Computed values

Q: What does r2SCAN+rVV10 give for NbOCl2 in C2/m?
A: The net magnetic moment μ is 0.00 μB/atom.

Task: estimate the DFT-r2SCAN result for CsMnO3 in Pbcm.
Answer: density ρ 4.15 g/cc, E_hull (compound itself excluded from the hull) 104 meV per atom and cohesive energy of the solid 4.28 eV atom⁻¹

Task: estimate the r2SCAN+rVV10 result for Cs2SrHgBr6 in Fm-3m.
Answer: density ρ 4.57 g/cc, E_hull (compound itself excluded from the hull) 44 meV per atom and cohesive energy of the solid 3.01 eV atom⁻¹

Task: estimate the r2SCAN+rVV10 result for BiBeCl5 in C2/c.
Answer: density ρ 3.57 g/cc, E_hull (compound itself excluded from the hull) 44 meV per atom and cohesive energy of the solid 3.24 eV atom⁻¹

Q: What does DFT-HSE06 give for Ba3Ho2O6 in Cmcm?
A: The formation energy from the elements is -3.01 eV atom⁻¹.

Measurements on Zr0.5Ti0.5O2 (alloy, Pbcn) find a band gap of 3.65 eV (diffuse reflectance at room temperature).
Q: What does DFT-PBE give for ordered Zr0.5Ti0.5O2 in P6422?
A: The calculated lowest direct bandgap is 3.97 eV.

Q: What does DFT-PBE give for PrNiGe2 in Cmcm?
A: The incompressibility is 95 GPa.

In experiments on FeAsO4 (P21/c), the ordered moment is 4.01 μB (for Fe, 4.2 K, time-of-flight neutron powder diffraction).
Q: What does r2SCAN+U give for FeAsO4 in I-4?
A: The maximum on-site magnetic moment is 3.84 Bohr magnetons, the magnetization is 0.00 T and the magnetic energy difference ΔE = E_other − EFM (lowest-energy other order) is -10.5 meV per magnetic atom.

Q: What does DFT-r2SCAN give for Sr3Pr4O9 in R3?
A: The density ρ is 5.53 g/cc.

Q: What does DFT-HSE06 give for Er2O2(CN2) in P-3m1 (remark: 4f levels left out)?
A: The calculated lowest direct bandgap is 5.31 eV.

Q: What does DFT-HSE06 give for Tl3InS4 in P-3m1?
A: The calculated VBM–CBM gap is 0.48 eV.

Task: estimate the DFT-r2SCAN result for LuTiVB6 in P-6m2.
Answer: incompressibility 236 GPa

Experimentally, Cu3NbSe4 (P-43m) has an optical gap of 2.17 eV (from a Tauc plot for direct transitions, at an unstated temperature, by diffuse reflectance, on a powder).
Q: What does DFT-HSE06 give for Cu3NbSe4 in I-42m?
A: The calculated VBM–CBM gap is 0.99 eV.

Task: estimate the DFT-r2SCAN result for L12-ordered NiPt3.
Answer: density ρ 18.73 g/cc, E_hull (compound itself excluded from the hull) 10 meV per atom, cohesive energy of the solid 5.51 eV atom⁻¹ and total density of states (TDOS) at EF 1.30 per eV per atom

Task: estimate the r2SCAN+rVV10 result for ZnIn4P4S in R3m.
Answer: formation energy from the elements -0.44 eV atom⁻¹

Task: estimate the DFT-r2SCAN result for BaInGeH in P3m1.
Answer: density ρ 5.65 g/cc, E_hull (compound itself excluded from the hull) -31 meV per atom and cohesive energy of the solid 3.24 eV atom⁻¹

Q: What does DFT-r2SCAN give for Li4SbF7 in F-43m?
A: The average volume per atom is 13.6 Å3/atom.

Task: estimate the the RPA on formation and cohesion (on PBEsol's orbitals) result for Sr2BeN2 in I4/mmm.
Answer: compound formation energy from RPA total energies -0.92 eV atom⁻¹ and atomisation energy per atom within the random phase approximation (RPA) 4.08 eV atom⁻¹

Q: What does r2SCAN+rVV10 give for Fr2PaOF5 in I4mm?
A: The calculated VBM–CBM gap is 3.92 eV.

Q: What does r2SCAN+U fit to orders give for Ac2NiMnO6 in P-3m1?
A: The width of the magnon spectrum from mapping the energies of magnetic orders onto a spin model is 205 meV and the Curie-Weiss temperature from energy mapping is 371 K.

Task: estimate the r2SCAN+U result for CsFe2O4 in C2.
Answer: net magnetic moment μ 0.00 μB/atom

Task: estimate the DFT-r2SCAN result for Li2BaPbO4 in I-42m.
Answer: calculated lowest direct bandgap 2.05 eV

Task: estimate the DFT-r2SCAN result for wurtzite-stannite Cu2CdGeS4 in Pmn21.
Answer: −ΔE_rxn for O2 uptake 4.68 eV per molecule and first-step O2 uptake by mass 1.5 %

Task: estimate the DFT-PBE result for VMnRh2 in Fm-3m.
Answer: average volume per atom 13.9 Å3/atom

Q: What does r2SCAN+U give for NiPtCl6 in R-3?
A: The incompressibility is 44 GPa.

Task: estimate the r2SCAN+rVV10 result for RbFeSBr2 in Cmcm.
Answer: formation energy from the elements -1.15 eV atom⁻¹

Q: What does DFT-PBE give for HfCo2Ge2 in I4/mmm?
A: The density ρ is 10.07 g/cc, the E_hull (compound itself excluded from the hull) is 110 meV per atom, the cohesive energy of the solid is 5.18 eV atom⁻¹ and the total density of states (TDOS) at EF is 0.60 per eV per atom.

Task: estimate the HSE06, on r2SCAN's cells result for Cs2NaP7 in P1.
Answer: pressure coefficient of the HSE06 band gap 57.0 meV per GPa

Task: estimate the RPBE result for SrCuSb in P63/mmc (compare: mixture).
Answer: RPBE equilibrium volume 27.62 Å3/atom and RPBE enthalpy of formation ΔHf at 0 K -0.702 eV atom⁻¹

Task: estimate the DFT-r2SCAN result for NbTcB in Cmcm.
Answer: average volume per atom 12.4 Å3/atom

Task: estimate the DFT-r2SCAN result for Hf3TaFe8 in P3m1.
Answer: average volume per atom 14.3 Å3/atom

Task: estimate the DFT-PBE result for LaFe4B4 in P42/n.
Answer: average volume per atom 10.7 Å3/atom